{"formula": "CuSnSb", "sg": "P3m1, #156", "case": "(11-20) face, 8.1 Å thin film", "xc": "PBEsol", "density of states within about 0.2 eV of the Fermi energy [states/eV per atom]": 0.633}
{"formula": "zinc selenogallate (ZnGa₂Se₄)", "sg": "Fd-3m, #227", "xc": "GAM", "volume per atom [A^3/atom]": 24.0}
{"formula": "Hf10Ge7", "sg": "P-31m", "case": "neutral Hf vacancy (site 2 of 3), 34-atom cell", "xc": "PBEsol", "density of states within about 0.4 eV of the Fermi energy [states/eV per atom]": 0.576}
{"formula": "ZnVO₃", "sg": "P-1, #2", "case": "(001) face, 5.0 Å thin film", "xc": "r2SCAN+rVV10", "ionization potential (IP) [eV]": 5.19}
{"formula": "Ge₆TeSeS₄", "sg": "Cm, #8", "xc": "PBEsol", "average bond length from Se to its 6 closest atoms [angstrom]": 2.789, "average bond length from S to its 6 closest atoms [angstrom]": 2.750}
{"formula": "InAl3P4", "sg": "Cm", "case": "(010) surface, 9.8 Å film", "xc": "HSE06", "mean NN distance [angstrom]": 2.362, "vertical distance between the film's topmost and bottommost nuclei [angstrom]": 8.485, "minimum interatomic distance [angstrom]": 2.297}
{"formula": "WMoC", "sg": "P-3m1, #164", "xc": "HSE06", "computed energy band gap [eV]": 0.00}
{"formula": "HfRhAs", "sg": "Pnma", "xc": "PET-OMAD-S (machine-learned potential)", "remark": "without LO-TO splitting", "ω_max(Γ) [cm^-1]": 258}
{"formula": "V₄Ga₃Si₅", "sg": "P1, #1", "xc": "r2SCAN", "volume per atom [A^3/atom]": 15.4}
{"formula": "delafossite ScCuO2", "sg": "R-3m", "case": "Ti substituting for Sc, 1 in 13", "xc": "HISS", "remark": "doubtful", "computed width of the largest electronic gap close to E_F [eV]": 3.502, "experimental value": "undoped ScCuO2 (3-layer polytype, R-3m): optical gap 3.88 eV (powder, UV-vis absorption spectra)"}
{"formula": "KBa₂BiO₅", "sg": "Immm, #71", "xc": "TASK", "computed energy band gap [eV]": 2.57}
{"formula": "V15Ru", "sg": "Pm-3m", "case": "Cr substituting for V (site 4 of 4), 1 in 30", "xc": "HSEsol", "density of states within about 0.4 eV of the Fermi energy [states/eV per atom]": 1.104}
{"formula": "La2AlGaO6", "sg": "P21/c", "xc": "r2SCAN", "CBM effective mass [mₑ]": 0.71}
{"formula": "wurtz-kesterite Li₂ZnGeSe₄", "xc": "HSE06", "lattice parameter a [angstrom]": 6.600, "b [angstrom]": 6.907, "cell length c [angstrom]": 10.57, "experimental value": "a = 6.551, b = 6.859 Å (single crystal, 296 K, single-crystal X-ray diffraction, on the paper's own axes)"}
{"formula": "Fe₃RhCo₂", "sg": "P4/mmm, #123", "case": "(110) face, 8.1 Å thin film", "xc": "HSE06", "computed energy band gap [eV]": 0.00}
{"formula": "KSrBr₃", "sg": "Cmcm, #63", "case": "(110) face, 12.6 Å thin film", "xc": "MS-B86bl", "remark": "doubtful: it includes the strain energy of another functional's geometry", "surface energy per unit area [J/m2]": 0.21}